{"compound": "Zr3AlO", "space_group": "#63", "method": "LDA", "computed band gap [eV]": 0.0}
{"compound": "WTi3C4", "space_group": "I4/mmm", "system": "(100) surface, 4.3 Å film", "method": "HSE12s", "computed band gap [eV]": 0.0}
{"compound": "RbCdGeAs2", "space_group": "P-1", "system": "(110) surface, 12.5 Å film", "method": "HSE06", "computed band gap [eV]": 1.5}
{"compound": "UAu2Al2", "space_group": "#67", "method": "rVV10", "remark": "not the ground state", "computed band gap [eV]": 0.0}
{"compound": "B2CS", "space_group": "I-42d", "system": "(110) surface, 7.3 Å film", "method": "HSEsol", "computed band gap [eV]": 1.4}
{"compound": "CaRuCoSi2", "space_group": "I-4m2", "method": "HSE06", "computed band gap [eV]": 0.0}
{"compound": "Al2Cu", "system": "film, in (010) orientation,, ~8 Å thick ({110} of the parent cubic lattice), outermost Cu replaced by Ni", "method": "PBEsol", "computed band gap [eV]": 0.0}
{"compound": "ScFe5", "space_group": "P6/mmm", "method": "PBEsol", "computed band gap [eV]": 0.0}
{"compound": "ordered WS1.5Te0.5", "space_group": "#10", "system": "nanosheet, 3L", "method": "HSE06+D3", "computed band gap [eV]": 1.4}
{"compound": "Al3BP3As(100) surface", "space_group": "#25", "system": "9.2 Å thick layer", "method": "HSE06", "computed band gap [eV]": 0.9}
{"compound": "CaZrO3 (calcium zirconate)", "space_group": "#63", "system": "(010) facet, 15.5 Å thick layer", "method": "HSE06", "computed band gap [eV]": 2.7}
{"compound": "Mg4ScSe5", "space_group": "I4/mmm", "system": "(100) surface, 7.7 Å film", "method": "PBEsol", "computed band gap [eV]": 0.0}
{"compound": "WTe2", "space_group": "Pmn21", "method": "HSE06+D3(BJ)", "computed band gap [eV]": 0.0, "measured": "WTe2 (1T' monolayer, Pmn21): band gap 0.06 eV (monolayer, film, ARPES)"}
{"compound": "Y2Zn2Al", "system": "(100) film, about 10 Å thick (on the ordered crystal's own axes), with Gd for the outermost Y", "method": "HSE12s", "computed band gap [eV]": 0.0}
{"compound": "Ag2Cr2TiSe6(10-10) surface", "space_group": "#162", "system": "10.8 Å thick layer", "method": "PBEsol+DMFT", "computed band gap [eV]": 0.0}
{"compound": "Ag6InAu", "space_group": "Pmm2", "method": "HSE06", "computed band gap [eV]": 0.0}